First-principles data

Within r2SCAN, RbNa$_{2}$P [Pmmn] is found to have a volume of 30 Å³ per atom. LaCoGe [P4/nmm] (spins alternating (110) planes) was studied in PBEsol, where its volume equals 20 Å³ per atom. In the lab, LaCoGe (P4/nmm) shows a volume of 20.60 Å³/atom (diffraction). Within HSE06, Cd$_{4}$HgS$_{4}$Te [Cm] (+0.8% biaxial strain in the (001) plane) is found to have a volume of 27 Å³ per atom. CsNpCuS$_{3}$ [Cmcm] (+2% uniaxial strain along [010]) was studied in CHGNet 0.3.0 (machine-learned potential), where its volume equals 26 Å³ per atom. When unstrained CsNpCuS3 (Cmcm) is measured, the volume is 25.55 Å³/atom (100 K, diffraction). Within PBEsol, ditantalum silicide [I4/mcm] (+2.4% uniaxial strain along [110]) is found to have a volume of 16 Å³ per atom. Within r2SCAN, K$_{2}$MgCl$_{2}$I$_{2}$ [I4/mmm] is found to have a volume of 32 Å³ per atom. wollastonite-type calcium metagermanate (+2.4% biaxial strain in the (001) plane) was studied in r2SCAN, where its volume equals 15 Å³ per atom. Experimentally, unstrained CaGeO3 (P-1) has a volume of 14.31 Å³/atom (diffraction). In2PAs [P-3m1] (P-3m1 order with 12% unlike pairs) was studied in GFN1-xTB (tight binding) (remark: doubtful: it relaxed to a cell whose proportions differ from the given one's by over 8%), where its volume equals 20 Å³ per atom. Within r2SCAN+rVV10, MnPtSe$_{3}$S [Pm] (spins parallel) is found to have a volume of 21 Å³ per atom. Within r2SCAN, YNi [P6$_{3}$/mmc] is found to have a volume of 21 Å³ per atom. Experimentally, YNi (Pnma) has a volume of 20.34 Å³/atom (diffraction). Within vdW-DF3-opt1, fcc argon [Fm-3m] (at 3 GPa) is found to have a volume of 26 Å³ per atom. InAl4BAs6 [P3m1] was studied in r2SCAN, where its volume equals 22 Å³ per atom. Gd2S2Te [P-3m1] was studied in PBEsol, where its volume equals 26 Å³ per atom. YIn$_{4}$ [P2$_{1}$/m] was studied in PBEsol, where its volume equals 24 Å³ per atom. Within MACE-MPA-0 (machine-learned potential), Lu$_{2}$ScAlO$_{6}$ [C2/m] (-1.5% uniaxial strain along [010]) is found to have a volume of 11 Å³ per atom. C$_{7}$H$_{7}$BrN$_{2}$S [P-1] was studied in r2SCAN+D3(BJ), where its volume equals 12 Å³ per atom. In the lab, it shows a volume of 11.90 Å³/atom (100 K, diffraction).